DFT results

With GFN1-xTB (tight binding), we obtain for SnSi7 (#215) (+0.5% (001) biaxial strain) a cell volume per atom of 23.1 A^3/atom.
Calculations on WSnO5 (#9) (2 GPa) with PBEsol yield a cell volume per atom of 11.8 A^3/atom.
Calculations on Pd2GeSi (#4) (-1.6% (001) biaxial strain) with PET-OMAD-S (machine-learned potential) (remark: doubtful: it relaxed to a cell whose proportions differ from the given one's by over 8%) yield a cell volume per atom of 14.7 A^3/atom.
Calculations on B1-MoN (Fm-3m) with PBEsol yield a cell volume per atom of 9.9 A^3/atom. Experiment gives MoN (P63mc) a volume of 10.01 Å³/atom (diffraction).
Calculations on TaLi2SbO6 (#146) with vdW-DF-cx yield a cell volume per atom of 10.7 A^3/atom.
With MACE-MPA-0 (machine-learned potential), we obtain for SnTiSr2O6 (#87) a cell volume per atom of 12.9 A^3/atom.
Calculations on h-BN (P63/mmc) (-0.8% uniaxial strain along [1-100]) with rVV10 yield a cell volume per atom of 9.1 A^3/atom. When unstrained BN (P63/mmc) is measured, the volume is 9.04 Å³/atom (diffraction).
With PET-OMat-S (machine-learned potential), we obtain for PbLi2GeS4 (#113) a cell volume per atom of 22.7 A^3/atom.
Calculations on WTi (#221) (-1% (001) biaxial strain) with EAM (force field) yield a cell volume per atom of 16.4 A^3/atom.
Calculations on In2NAs (#160) with PET-OMAD-S (machine-learned potential) yield a cell volume per atom of 21.3 A^3/atom.
Calculations on In2NP (#164) with PET-OMat-S (machine-learned potential) yield a cell volume per atom of 17.3 A^3/atom.
Calculations on wurtzite GaAs (#186) with LDA yield a cell volume per atom of 22.3 A^3/atom. When GaAs (F-43m) is measured, the volume is 22.59 Å³/atom (diffraction).
With MACE-MPA-0 (machine-learned potential), we obtain for fluorite-type NiSi2 a cell volume per atom of 13.5 A^3/atom. When it is measured, the volume is 13.17 Å³/atom (diffraction).
With MACE-MPA-0 (machine-learned potential), we obtain for Co6Zr7 (#166) a cell volume per atom of 16.5 A^3/atom.
Calculations on LiPtMg2 (#194) with LDA yield a cell volume per atom of 16.9 A^3/atom.
With PET-OMat-S (machine-learned potential), we obtain for CdCaF4 (#166) (+0.75% (10-10) biaxial strain) a cell volume per atom of 14.0 A^3/atom.